Simulation summary

Crystal	Symmetry	Case	Functional	Remark	Highest optical phonon frequency at Γ [cm⁻¹]	measured
CsRbHCl	R3m, #160	-	WC	without LO-TO splitting	548	-
CaOCl	C2/m, #12	-	DFT (PBEsol)	without LO-TO splitting	836	-
B5P3Sb2	R3m, #160	ε_biax = +3% in the (0001) plane	DFT (PBEsol)	without LO-TO splitting	774	-
Mo3Ru2Ni	P-6m2, #187	-	DFT (r2SCAN)	without LO-TO splitting	248	-
Ga5N3Sb2	R3m, #160	-	DFT (r2SCAN)	without LO-TO splitting	706	-
Lu2C3N6	R-3c, #167	uniaxial strain ∥ [1-100]: +0.8%	DFT (r2SCAN)	without LO-TO splitting	2274	unstrained Lu2C3N6 (R-3c): highest zone-centre phonon 2080 cm⁻¹ (infrared)
Cs2MgI2Cl2	I4/mmm	-	r²SCAN+D3(BJ)-ATM	without LO-TO splitting	219	-
MgZn7O8	P3m1	+3% biaxial strain in the (0001) plane	DFT (PBEsol)	without LO-TO splitting	515	-
CdCaTe2	P4/mmm	-	DFT (LDA)	without LO-TO splitting	196	-
TiNiCuSi2	I-4m2, #119	-	DFT (r2SCAN)	without LO-TO splitting	565	-
BaMg2As2O8	R-3, #148	-	r²SCAN+D4	without LO-TO splitting	913	-
cesium lead tribromide (CsPbBr3)	R-3c, #167	ε_biax = -1.5% in the (0001) plane	hybrid DFT (HSE06)	without LO-TO splitting	157	-